Measurements on Lu2Si2O7 (C2/m) find a volume of 12.51 Å³/atom (293 K, diffraction). According to r2SCAN+D3(BJ), β-Lu₂Si₂O₇ has an atomic volume of 12.4 Å3/atom.

At the PET-MAD-S 1.6 (machine-learned potential) level, VTe₄ (P4/mcc) shows an atomic volume of 29.1 Å3/atom.

At the LDA level, B2 RhAl shows an atomic volume of 12.8 Å3/atom.

At the SevenNet-l3i5 (machine-learned potential) level, BaAgCuZn (R3m) shows an atomic volume of 25.1 Å3/atom.

At the PET-OMat-S (machine-learned potential) level, Ti4Pt4Ge3Si (Pmm2) shows an atomic volume of 17.7 Å3/atom.

According to r2SCAN, Hf6NiPt (Pm-3) has an atomic volume of 19.1 Å3/atom.

At the LDA level, ScPdZn (Cmcm) shows an atomic volume of 16.2 Å3/atom.

According to r2SCAN, IrPdGe₄ (P4/mmm) has an atomic volume of 17.5 Å3/atom.